{"compound": "orthorhombic CdPb4S2Se3", "space_group": "Imm2, #44", "method": "AM05", "effective mass of electrons [m₀]": 0.74}
{"compound": "monoclinic palladium nickel telluride (PdNiTe4)", "space_group": "P2/m, #10", "method": "HSE06+D3(BJ)", "computed E_gap [eV]": 0.00}
{"compound": "orthorhombic CuGeO3", "system": "+1% biaxial strain parallel to (001)", "method": "rVV10", "remark": "not the ground state", "magnetic moment per atom [μB/atom]": 0.20}
{"compound": "monoclinic CaMg7SeSTe6", "space_group": "Pm, #6", "method": "PBEsol", "bulk modulus K [GPa]": 38}
{"compound": "monoclinic CdZn3Se2Te2", "space_group": "Cm, #8", "method": "r2SCAN", "V/N [Å³/atom]": 27.1}
{"compound": "orthorhombic scandium gallium nitride (Sc3GaN4)", "space_group": "Cmmm, #65", "system": "-0.5% biaxial strain parallel to (010)", "method": "PBEsol", "energy difference ΔE with respect to the unstrained lattice [meV atom⁻¹]": 0.754, "direction-averaged in-plane stress σ_ip (positive for tension) [GPa]": -2.063}
{"compound": "Xe", "space_group": "P63/mmc", "system": "at 1.5 GPa", "method": "vdW-DF3-opt1", "remark": "without LO-TO splitting", "highest optical phonon frequency at Γ [1/cm]": 76}
{"compound": "monoclinic Sr3Al2As3P", "space_group": "C2, #5", "system": "-1.2% [100] uniaxial strain", "method": "PET-OMat-S (machine-learned potential)", "V/N [Å³/atom]": 26.7}
{"compound": "rhombohedral Cd5SSeTe3", "space_group": "R3m, #160", "system": "+1.6% [0001] uniaxial strain", "method": "r2SCAN", "lowest q = 0 optical phonon frequency ν_opt (minus sign if imaginary) [1/cm]": 21.45}
{"compound": "trirutile MgBi2O6", "system": "+1% biaxial strain parallel to (001)", "method": "r2SCAN", "energy difference ΔE with respect to the unstrained lattice [meV atom⁻¹]": 1.727, "direction-averaged in-plane stress σ_ip (positive for tension) [GPa]": 2.157}
{"compound": "tetragonal SiS2", "space_group": "I-42d, #122", "system": "-1.5% [001] uniaxial strain", "method": "r2SCAN", "V/N [Å³/atom]": 22.3, "expt.": "unstrained SiS2 (I-42d): volume = 21.34 Å³/atom (diffraction)"}
{"compound": "cubic rubidium silver rhodium fluoride (Rb2AgRhF6)", "space_group": "Fm-3m, #225", "system": "lattice fixed to that of Cs2AgRhF6", "method": "PBEsol", "remark": "doubtful", "mean high-frequency relative permittivity": 3.336, "n_∞ (orientational average)": 1.826}